Simulation summary

Y2Se2Te(010) surface [Immm, #71], 8.4 Å thin film; HSE; calculated bandgap: 2.38 eV
L12 VPd3; HSE; calculated bandgap: 0.00 eV
MnFe2Ni [P-6m2], (11-20) surface, 7.3 Å film; GGA-PBEsol (remark: doubtful); calculated bandgap: 0.00 eV
ScSe2(001) surface [C2/m, #12], 5.2 Å thin film; HISS; calculated bandgap: 2.48 eV
CaNb2Pt2 [Fmmm, #69]; LDA; calculated bandgap: 0.00 eV
TaWC2, (11-20) film, about 7 Å thick, with Ti for the outermost Ta; HISS; calculated bandgap: 0.00 eV
NaSrAs [F-43m, #216]; GGA-PBEsol; calculated bandgap: 1.28 eV
Ag3Sn(100) surface [Imm2, #44], 9.4 Å thin film; HSE; calculated bandgap: 0.00 eV [measured: bulk Ag3Sn (Pmmn): band gap 0 eV (a metal, no gap)]
Rb2MgClBr3(100) surface [Immm, #71], 10.0 Å thin film; HSE; calculated bandgap: 4.63 eV
NaLiBe2Sb2 [P4mm]; DD-RSH-CAM; calculated bandgap: 1.22 eV
VO2 [P-1], (100) surface, 4.6 Å film; HSEsol; calculated bandgap: 2.52 eV [measured: bulk VO2 (P-1): band gap 0.6 eV (infrared micro-reflectance and micro-ellipsometry)]
Ca2SnTe3(11-20) surface [P-3m1, #164], 8.9 Å thin film; HISS; calculated bandgap: 2.01 eV